First-principles data

Q: What does PBE give for VO$_{2}$(R)?
A: The average DOS within approximately ±0.4 eV of the Fermi level is 0.544 states/eV per atom, the spin polarisation of the electronic states near the Fermi level is 85.35 %, the largest atomic spin magnetic moment is 1.051 μ_B and the total-energy difference E − E_I4/m is -35.24 meV per atom.

Q: What does PBEsol give for YNbN$_{2}$S (P$\bar{6}$m2) (under uniaxial strain of -0.5% in the [0001] direction)?
A: The ⟨ε$_{⊥}$⟩ is 0.129 %.

Task: estimate the PBE result for ordered ZnS$_{0.5}$Se$_{0.5}$ (P$\bar{4}$m2) (biaxially strained by +1.5% in the (001) plane).
Answer: strain perpendicular to the (001) plane -1.704 %

Q: What does revPBE give for K2TaNbO6 (P4mm)?
A: The m$_{e}$* is 0.43 m0.

Q: What does PBE give for MgGeO3 (C2/m) (-0.75% uniaxial strain along [100])?
A: The m$_{e}$* is 0.34 m0.

Q: What does MACE-MPA-0 (machine-learned potential) give for Ag (R-3m)?
A: The softest optical mode frequency at q = 0 (negative if unstable) is 54.64 cm-1.

Task: estimate the PBE0 result for delafossite CuInO2 (R-3m) (+0.75% biaxial strain in the (0001) plane).
Answer: calculated minimum direct energy gap 3.123 eV

Measurements on PbFCl (P4/nmm) find a volume of 20.32 Å³/atom (diffraction).
Task: estimate the r2SCAN result for matlockite PbFCl.
Answer: volume 20.4 Å³/atom